## AuLi₂Sb (F4̄3m)
PBEsol results
crystallographic density Dx: 8.018 g cm⁻³
mean distance to the closest neighbouring atom: 2.818 Å
cell parameter a: 6.507 Å
mean Au-site bond distance (CN = 8): 2.818 Å
experiment: a = 6.442 Å (fcc, 16 atoms per cell, X-ray diffraction)

## MgZnSSe (R3m)
PBE results
crystallographic density Dx: 3.564 g cm⁻³
mean distance to the closest neighbouring atom: 2.418 Å
cell parameter a: 4.047 Å
cell parameter along the c axis: 19.78 Å
mean Mg-site bond distance (CN = 4): 2.497 Å

## LaNaO₆Zr₂ (P4/mmm)
PBEsol results
crystallographic density Dx: 5.322 g cm⁻³
mean distance to the closest neighbouring atom: 2.207 Å
cell parameter a: 4.067 Å
cell parameter along the c axis: 8.307 Å
mean Zr-site bond distance (CN = 6): 2.064 Å

## Al₄B₂N₃Sb₃ (P3m1)
rev-vdW-DF2 results
crystallographic density Dx: 4.678 g cm⁻³
mean distance to the closest neighbouring atom: 2.120 Å
cell parameter a: 3.109 Å
cell parameter along the c axis: 22.77 Å
average distance from the Sb site to the atoms in its nearest-neighbour shell: 2.469 Å

## V2OTeI2 (Pmm2)
r²SCAN+rVV10 results
crystallographic density Dx: 6.019 g cm⁻³
mean distance to the closest neighbouring atom: 2.527 Å
cell parameter a: 3.854 Å
b-axis length: 3.873 Å
cell parameter along the c axis: 9.228 Å
average distance from the V site to the atoms in its nearest-neighbour shell: 2.341 Å

## delafossite CuInO₂
PBE results
crystallographic density Dx: 6.137 g cm⁻³
mean distance to the closest neighbouring atom: 1.938 Å
cell parameter a: 3.360 Å
cell parameter along the c axis: 17.47 Å
mean In-site bond distance (CN = 6): 2.213 Å
experiment: a = 3.29, c = 17.39 Å (3-layer polytype, powder)

## CS₂Ta₃ (Amm2)
r2SCAN results
crystallographic density Dx: 10.98 g cm⁻³
mean distance to the closest neighbouring atom: 2.234 Å
cell parameter a: 6.361 Å
b-axis length: 9.872 Å
cell parameter along the c axis: 5.961 Å
mean S-site bond distance (CN = 5): 2.498 Å

## HfNbO₆Sr₂ (P4/mmm)
r2SCAN results
crystallographic density Dx: 6.667 g cm⁻³
mean distance to the closest neighbouring atom: 2.199 Å
cell parameter a: 4.068 Å
cell parameter along the c axis: 8.166 Å
mean Hf-site bond distance (CN = 6): 2.043 Å

## Sb₂SiZn (P3m1)
PBEsol results
crystallographic density Dx: 5.119 g cm⁻³
mean distance to the closest neighbouring atom: 2.581 Å
cell parameter a: 4.250 Å
cell parameter along the c axis: 6.987 Å
average distance from the Sb site to the atoms in its nearest-neighbour shell: 2.653 Å

## As₄B₃In (P4̄3m)
PBEsol results
crystallographic density Dx: 5.472 g cm⁻³
mean distance to the closest neighbouring atom: 2.197 Å
cell parameter a: 5.138 Å
mean As-site bond distance (CN = 3): 2.162 Å

## Rb3AuO2 (R-3c)
PBE results
crystallographic density Dx: 5.106 g cm⁻³
mean distance to the closest neighbouring atom: 2.459 Å
cell parameter a: 8.344 Å
cell parameter along the c axis: 15.71 Å
mean Rb-site bond distance (CN = 2): 2.888 Å

## Co (Fm-3m)
PBEsol results
crystallographic density Dx: 9.414 g cm⁻³
mean distance to the closest neighbouring atom: 2.450 Å
cell parameter a: 3.464 Å
mean Co-site bond distance (CN = 12): 2.450 Å
experiment: density = 8.7 g/cm³ (α, fcc, high-temperature phase), a = 3.548 Å (β (fcc), 298 K)